First-principles data

GGA-PBE run on LuAsO4 [I41/amd], Ge substituting for As, 1 in 8 finished: net spin magnetic moment per cell = 1 μ_B, highest spin magnetic moment among all atomic sites = 0.172 μ_B
r²SCAN run on CaCO3 [Pnma] finished: lattice constant a = 6.601 angstrom, cell length b = 8.517 angstrom, c-axis lattice parameter = 4.443 angstrom, crystallographic density Dx = 2.662 g/cm³, average nearest-neighbour interatomic distance = 1.504 angstrom, mean Ca–neighbor distance (6 nearest neighbors) = 2.368 angstrom [experiment: a = 5.743, b = 4.962, c = 7.969 Å (diffraction, on the paper's own axes), density 2.936 g/cm³ (aragonite, natural, analysed, nearly pure)]
GGA-PBEsol run on TiNbCu2 [P4mm] finished: density of states N(E) averaged over approximately EF ± 0.2 eV = 0.531 states/eV per atom, average band velocity magnitude at EF = 3.579 10⁵ m/s
SevenNet-0 (machine-learned potential) run on Al4BP5 [Cm] finished: Voigt–Reuss–Hill shear modulus = 37.11 GPa, E_VRH = 98.85 GPa, largest normal-mode wavenumber at the simulation cell's Brillouin-zone center = 572.6 cm-1, Poisson's ratio (Voigt–Reuss–Hill average) = 0.332, empirical Vickers hardness estimate = 5.603 GPa, speed of sound (longitudinal, polycrystalline) = 7.815 km/s
r²SCAN run on Na4Se5S [Cm] finished: volume = 24 A^3/atom
GGA-PBEsol run on PbSiGe2 [R3m], point defect Sb(Ge) (next to 1 Pb and 3 Si), 1 in 14 (remark: doubtful: it includes the strain energy of another functional's geometry) finished: substitution energy = 0.4 eV
r²SCAN run on (001) BaMoS4 surface [I41/a], 8.1 Å film finished: ionisation energy = 6.0 eV
HSE run on (11-20) TlAlPAs surface [P3m1], 12.3 Å film finished: theoretical band gap Eg = 1.1 eV
GGA-PBEsol run on rhombohedral B4C, point defect Si(B) (next to 5 B and 1 C), 8.33% Si finished: theoretical maximum gap around the Fermi energy = 1.368 eV, theoretical occupied-unoccupied gap = 0.000 eV [experiment: undoped B4C (R-3m): band gap 2.09 eV (boron carbide, exact stoichiometry not stated; later revised value)]
EAM (force field) run on PtAgCu2 [Pmm2] (remark: without LO-TO splitting) finished: highest phonon wavenumber at q = 0 (without LO–TO splitting) = 231 cm-1
GGA-PBEsol run on Ge2Bi2Se5 [Cm] finished: volume = 27 A^3/atom
AM05 run on Nb4CNS2 [P-3m1], (11-20) surface, 8.3 Å film finished: work function = 3.8 eV
PBE+D4 run on (010) BiSbO4 surface [Cmmm], 14.9 Å film (remark: doubtful: it includes the strain energy of another functional's geometry) finished: surface energy σ = 0.5 J/m^2
DFT-LDA run on GaAlSbAs [Cm] finished: hole conductivity effective mass (directional harmonic mean) = 0.068 m₀
r2SCAN+D3(BJ) run on BiSbSeTe2 [C2/m], sheet, 2 layers finished: ionisation energy = 5.1 eV
r²SCAN run on (100) TiMoGe2Si2 surface [C2], 4.2 Å film finished: work function = 4.6 eV
HSE06@PBE run on hexagonal HgO finished: theoretical maximum gap around the Fermi energy = 2.172 eV, theoretical occupied-unoccupied gap = 2.172 eV [experiment: HgO (Pnma): band gap 2.15 eV (300 K)]
RPBE run on YBiGa2O6 [R3] finished: theoretical band gap Eg = 3.0 eV
revPBE run on Mg3ZnO4 [Pm-3m] finished: E_mix (ref. MgO and ZnO, both Fm-3m) = -4.191 meV/atom
GGA-PBEsol run on (100) Co2PtAl surface [I4/mmm], 9.1 Å film finished: density of states N(E) averaged over approximately EF ± 0.2 eV = 1.189 states/eV per atom, spin polarization around the Fermi energy = -57.84 %, highest spin magnetic moment among all atomic sites = 1.444 μ_B
GGA-PBEsol run on HgZnSSe [P3m1] finished: volume = 24 A^3/atom
MACE-MPA-0 (machine-learned potential) run on GaAlSb2 [Cm] finished: E_f = -0.2 eV atom⁻¹
DFT-LDA run on SiGe [Pmma] finished: bulk modulus B = 85 GPa
PBE+D3(BJ) run on wurtzite GeC [P63mc], (10-10) surface, 14.0 Å film, hydrogen-capped finished: conduction band minimum below the vacuum level = 1.8 eV
GGA-PBEsol run on W2MoGeSi5 [Cm] finished: lattice constant a = 12.04 angstrom, cell length b = 4.551 angstrom, c-axis lattice parameter = 4.547 angstrom, crystallographic density Dx = 9.189 g/cm³, average nearest-neighbour interatomic distance = 2.590 angstrom, lattice angle β of the conventional cell = 100.9 °
HSE06@PBE run on (001) scheelite-type SrMoO4 surface [I41/a], 12.2 Å film finished: theoretical band gap Eg = 5.5 eV
GGA-PBE run on delafossite CuRhO2 [R-3m], point defect V(Cu)⁰, 28-atom cell, from the pure elements finished: energy of formation = 0.6 eV
DFT-LDA run on (100) LaNi2Ge2 surface [I4/mmm], 8.3 Å film finished: surface energy σ = 1.5 J/m^2
r2SCAN+D3(BJ) run on rhombohedral Bi2Se3 [R-3m], sheet, 1 layer finished: cleaving energy = 0.3 J/m^2
GGA-PBE run on MgCd2ZnSO3 [Pm] (remark: doubtful) finished: Voigt–Reuss–Hill shear modulus = 17.62 GPa, E_VRH = 49.13 GPa, Poisson's ratio (Voigt–Reuss–Hill average) = 0.394, speed of sound (longitudinal, polycrystalline) = 4.586 km/s, transverse acoustic velocity vT in polycrystalline form = 1.917 km/s, ΘD (elastic) = 250.7 K
LAK run on FeMn [Pm-3m] finished: density of states N(E) averaged over approximately EF ± 0.4 eV = 0.995 states/eV per atom, spin polarization around the Fermi energy = -71.61 %, highest spin magnetic moment among all atomic sites = 3.672 μ_B
GGA-PBE run on LiBeIrCu [F-43m] (remark: doubtful) finished: density of states N(E) averaged over approximately EF ± 0.2 eV = 0.223 states/eV per atom